First-principles data

sodium diselenide (NaSe) (No. 194) was studied in DFT-LDA, where its E_form equals -0.82 eV atom⁻¹. As measured, it has a formation enthalpy of -193.9 kJ/mol (reaction calorimetry in liquid ammonia).